First-principles data

Within DFT (PBEsol), RuNiGeSi (space group P4mm) is found to have a V/N of 12 Å^3/atom.
ordered Sr0.5Ca0.5F2 (space group P4/mmm) was studied in PET-MAD-S 1.6 (machine-learned potential), where its V/N equals 15 Å^3/atom.
Within DFT (PBE), Sc5InN6 (space group C2/m) (-0.5% (001) biaxial strain) is found to have a V/N of 12 Å^3/atom.
NaCl-type GdBi was studied in DFT (PBEsol), where its V/N equals 31 Å^3/atom.
Within DFT (PBE), Mn2Ir3Cu3 (space group P-4m2) (external pressure of 15 GPa) is found to have a V/N of 12 Å^3/atom.
Zr3HfO8 (space group P4/mmm) was studied in DFT-LDA, where its V/N equals 11 Å^3/atom.
Within DFT (PBE), ordered Cd2Sn0.5Si0.5O4 (space group I-4) (-0.75% uniaxial strain parallel to [001]) is found to have a V/N of 15 Å^3/atom.
Within SevenNet-0 (machine-learned potential), Zn3Sb2 (space group Pn-3m) (at 4.5 GPa) is found to have a V/N of 24 Å^3/atom.
Within DFT-LDA, Mo (space group Im-3m) is found to have a V/N of 15 Å^3/atom. Experimentally, it has a volume of 15.58 Å³/atom (diffraction).
Within SevenNet-0 (machine-learned potential), YVO3 (space group P63/mmc) is found to have a V/N of 13 Å^3/atom. In experiments on YVO3 (Pnma), the volume is 11.14 Å³/atom (diffraction).
Within DFT (PBEsol), Ni3Cu3In2 (space group R3m) (at 3 GPa) is found to have a V/N of 13 Å^3/atom.
AuCu3-type ThSn3 was studied in optB86b-vdW, where its V/N equals 26 Å^3/atom. In experiments on ThSn3 (Pm-3m), the volume is 26.31 Å³/atom (diffraction).
Au2Nb3S6Te (space group P-62m) was studied in r2SCAN+rVV10, where its V/N equals 19 Å^3/atom.
ordered Hf0.5Zr0.5O2 (space group P21/c) was studied in MACE-MPA-0 (machine-learned potential), where its V/N equals 13 Å^3/atom.
Within PET-OMAD-S (machine-learned potential), Sr2OCl2 (space group Cmmm) is found to have a V/N of 23 Å^3/atom.
half-Heusler TiCoSb (space group F-43m) was studied in DFT (PBEsol), where its V/N equals 16 Å^3/atom.
Within PET-OMat-S (machine-learned potential), TiHf2CN2 (space group P-3m1) is found to have a V/N of 11 Å^3/atom.
Within r2SCAN meta-GGA, Ni2Si (space group Fm-3m) is found to have a V/N of 12 Å^3/atom. Experiment gives Ni2Si (P63/mmc) a volume of 10.51 Å³/atom (diffraction).
La2ZnTi3O10 (space group I-4m2) (external pressure of 8 GPa) was studied in PET-OMat-S (machine-learned potential), where its V/N equals 12 Å^3/atom.
PbGeSi10 (space group Cm) was studied in DFT (PBE), where its V/N equals 22 Å^3/atom.
Within DFT (PBE), Nb5Ni4P4 (space group I4/m) is found to have a V/N of 14 Å^3/atom.
Within DFT (PBE), TaOS (space group Cmmm) (at 4 GPa) is found to have a V/N of 15 Å^3/atom.
ordered Ge0.375Si0.625 (space group Pmm2) was studied in GFN1-xTB (tight binding), where its V/N equals 23 Å^3/atom.
ordered Cd0.5Zn0.5O (space group P-4m2) (-0.5% (100) biaxial strain) was studied in r2SCAN meta-GGA, where its V/N equals 14 Å^3/atom.
Ca3SiSe (space group Imma) (-1% biaxial strain in the (001) plane) was studied in MACE-MPA-0+D3(BJ) (machine-learned potential), where its V/N equals 29 Å^3/atom.
cubic AlSb (+4.5% (111) biaxial strain) was studied in DFT (PBE), where its V/N equals 33 Å^3/atom. In the lab, unstrained AlSb (F-43m) shows a volume of 28.86 Å³/atom (diffraction).
zinc-blende AlAs (space group F-43m) (-0.8% biaxial strain in the (110) plane) was studied in CHGNet 0.3.0 (machine-learned potential), where its V/N equals 23 Å^3/atom. As measured, unstrained AlAs (F-43m) has a volume of 22.67 Å³/atom (diffraction).
cubic Laves phase ZrV2 (+2.4% (001) biaxial strain) was studied in MACE-MPA-0 (machine-learned potential), where its V/N equals 17 Å^3/atom. In experiments on unstrained ZrV2 (Fd-3m), the volume is 17.09 Å³/atom (diffraction).
Within r2SCAN meta-GGA, cubic SrRuO3 (space group Pm-3m) (remark: not the ground state) is found to have a V/N of 12 Å^3/atom. Measurements on SrRuO3 (Pnma) find a volume of 12.08 Å³/atom (diffraction).
Sr2Ca2Bi2O (space group Imm2) was studied in DFT (PBE), where its V/N equals 30 Å^3/atom.
Within DFT (PBE), TaSbO5 (space group P2/m) is found to have a V/N of 14 Å^3/atom.
GeSn2N4 (space group Pm) (at 6 GPa) was studied in PET-OMAD-S (machine-learned potential), where its V/N equals 14 Å^3/atom.